First-principles data

1. CoGeLa2 (P21/m, No. 11): r²SCAN atomic volume 25.9 Å^3/atom
2. Ca2Cl8NaSc (P2/m, No. 10): r2SCAN+rVV10 atomic volume 25.8 Å^3/atom
3. EuGdSe2 (R-3m): r2SCAN+rVV10 atomic volume 25.8 Å^3/atom
4. Y2Te4SO14 (P-1): r²SCAN atomic volume 14.4 Å^3/atom
5. C3Fe3Sc2V4 (C2/c, No. 15): r²SCAN atomic volume 12.2 Å^3/atom
6. CeIn3Te6Y2 (C2/m, No. 12): r2SCAN+rVV10 atomic volume 34.1 Å^3/atom
7. CH4LaNaO7P2 (P21/c, No. 14): r2SCAN+rVV10 atomic volume 10.7 Å^3/atom; vs measured: volume = 10.98 Å³/atom (298 K, diffraction)
8. K2STe2Tl2 (C2/m, No. 12): r2SCAN+rVV10 atomic volume 35.9 Å^3/atom
9. B4NbTi3 (Pm, No. 6): r²SCAN atomic volume 10.8 Å^3/atom
10. C8H3BrS3 (P21/c, No. 14): r2SCAN+rVV10 atomic volume 14.3 Å^3/atom
11. AlNiPdTi (F-43m, No. 216): r²SCAN atomic volume 13.8 Å^3/atom
12. Ge3Pt4ScSr2 (P-4m2, No. 115): r²SCAN atomic volume 20.2 Å^3/atom
13. AsGaNa (C2/m, No. 12): r²SCAN atomic volume 23.1 Å^3/atom
14. Ca2Pd3O8 (C2/m): r²SCAN atomic volume 12.7 Å^3/atom
15. AgF4K3 (I4/mmm, No. 139): r²SCAN atomic volume 17.7 Å^3/atom
16. Ti3NiIr2In2Al (Amm2): r²SCAN atomic volume 15.9 Å^3/atom
17. AgCd(SO4)2 (C2/m): r²SCAN atomic volume 13.3 Å^3/atom
18. Cu4Ga2ScZr (P-6m2, No. 187): r²SCAN atomic volume 15.1 Å^3/atom
19. VFe2Pd9 (P4/mmm): r²SCAN atomic volume 14.4 Å^3/atom
20. Cl5GaNa4 (C2/m, No. 12): r²SCAN atomic volume 23.2 Å^3/atom
21. Cu2La4Pd5 (P2/m, No. 10): r²SCAN atomic volume 22.2 Å^3/atom
22. K2CaCu2Br6 (C2/m): r2SCAN+rVV10 atomic volume 30.4 Å^3/atom
23. Ag3Mn2Cl8 (C2/m): r2SCAN+U+rVV10 atomic volume 22.7 Å^3/atom
24. Hf4CuGa3 (Pmm2): r²SCAN atomic volume 18.2 Å^3/atom
25. CsF7Gd2 (Cmmm, No. 65): r²SCAN atomic volume 18.6 Å^3/atom
26. AgCu4Pa (F-43m, No. 216): r²SCAN atomic volume 14.9 Å^3/atom
27. Al2AuBaSn (I4mm, No. 107): r²SCAN atomic volume 24.5 Å^3/atom
28. Mg6AgSn5 (Cmmm): r²SCAN atomic volume 22.8 Å^3/atom
29. OsBr6F2 (P21/c): r2SCAN+rVV10 atomic volume 26.6 Å^3/atom
30. BaFe6O11Zn (R-3m, No. 166): r2SCAN+U atomic volume 11.5 Å^3/atom
31. NbO12P2SSc (Cc, No. 9): r²SCAN atomic volume 14.6 Å^3/atom
32. SbSnZr (P4/nmm, No. 129): r²SCAN atomic volume 24.0 Å^3/atom